compound & space group & case & experiment & functional & result \\
\hline
LaNi2Zn3 & P6/mmm, hexagonal & - & - & r²SCAN & volume 16.1 Å³/atom \\
Sn(SeO4)2 & P-3 & (10-10) surface & - & HSE06, as a correction to r2SCAN+rVV10 & ionisation energy by HSE06 10.25 eV; electron affinity by HSE06 6.24 eV \\
Mg3Ga2Te4O18 & R32, rhombohedral & - & - & r²SCAN & theoretical band gap 2.69 eV \\
Sr3GaN3 & P63/m & - & - & HSE & theoretical least direct gap 1.55 eV; theoretical band gap with spin-orbit coupling 1.44 eV \\
Y4SbTe4 & I4/m, tetragonal & face: (0 0 1) & - & r²SCAN & mean surface energy of the equilibrium shape 0.45 J/m²; share of the equilibrium shape on its main form of face 53 %; flatness of the equilibrium shape 1.43; elongation of the equilibrium shape 1; sphericity of the equilibrium shape 0.84; formation energy of a 5 nm particle -1.417 eV per atom \\
Y6NiGa3Ge2(001) slab & P21/m, monoclinic & - & - & RPBE & adsorption energy of whole N2 in RPBE -1.79 eV \\
CuScO3 & Pnma, orthorhombic & - & - & r²SCAN & volume 9.8 Å³/atom \\
Co2RhIr & R3m & - & - & r²SCAN & density 13.59 g/cm³; energy above competing phases 56 meV/atom; cohesive energy 5.44 eV/atom; states at Fermi level 0.97 per eV per atom \\
BiAl(BO3)2 & R-3c, rhombohedral & - & - & r²SCAN & density 5.75 g/cm³; energy above competing phases 12 meV/atom; cohesive energy 6.00 eV/atom \\
ZnSbO3F & Cm, monoclinic & - & - & r2SCAN+rVV10 & density 6.21 g/cm³; energy above competing phases 23 meV/atom; cohesive energy 4.21 eV/atom \\
Cs2Rb2BaSrTh2O8 & C2/m, monoclinic & - & - & r²SCAN & volume 20.8 Å³/atom \\
NH4CdCl3-type rubidium tin iodide & - & - & - & DD-r2SCANH with spin-orbit coupling & theoretical band gap 1.41 eV \\
KNa11Rh6F36 & P1 & - & - & r²SCAN & theoretical band gap 0.41 eV \\
Nb2Re & P-3m1 & (10-10) surface & - & r²SCAN & work function 3.81 eV \\
Fe3Si & Pm-3m & - & Fe3Si (Fm-3m): shear modulus = 88 GPa (experimental value quoted from Rausch and Kayser), Young's modulus = 203.07 GPa & r²SCAN & shear modulus 79 GPa; Young's modulus 206 GPa \\
La9C56 & C2/m, monoclinic & - & - & GGA-PBEsol & bulk modulus 116 GPa \\